Calculated properties

When GeSi7C8 in Pm is calculated with DFT-PBEsol, the volume is 11 Å^3/atom.
We ran DFT-r2SCAN on cubic Laves phase erbium dialuminide and found that its volume is 20 Å^3/atom.
We ran PET-MAD-S 1.6 (machine-learned potential) on β-Li3PO4 in Pmn21 (-0.75% biaxial strain in the (100) plane) and found that its volume is 9 Å^3/atom. In experiments on unstrained Li3PO4 (Pmn21), the volume is 9.72 Å³/atom (diffraction).
We ran PET-OMat-S (machine-learned potential) on wurtzite MgO in P63mc and found that its volume is 12 Å^3/atom. Measurements on MgO (Fm-3m) find a volume of 9.33 Å³/atom (diffraction).